Computed values

| crystal | space group | functional | average volume per atom [A^3/atom] | measured |
|---|---|---|---|---|
| SrBiRhO6 (strontium bismuth rhodium oxide) | P-31c | r²SCAN | 15 | - |
| C15 HfFe2 | - | r²SCAN | 14 | - |
| intermetallic Y4Ga2Sn5 | P2/m | r²SCAN | 25 | - |
| intermetallic Ta2MoIr | Fm-3m | r²SCAN | 16 | - |
| Pa2Co4GaP3 (protactinium cobalt gallium phosphide) | P-4m2 | r²SCAN | 14 | - |
| intermetallic La3YAl2 | Pmc21 | r²SCAN | 30 | - |
| BaI4 (barium iodide) | P-1 | r2SCAN+rVV10 | 43 | - |
| Cs2Y2ZrSe6 | C2/m | r2SCAN+rVV10 | 33 | - |
| HfPdAs2 (hafnium palladium arsenide) | P4/nmm | r²SCAN | 17 | - |
| (C10H10N2)(C4O4) | P-1 | r2SCAN+rVV10 | 9 | volume = 9.64 Å³/atom (180 K, diffraction) |
| intermetallic Sr3CaZn8 | R3m | r²SCAN | 22 | - |
| Rb3SrIn3I8 | R-3m | r2SCAN+rVV10 | 48 | - |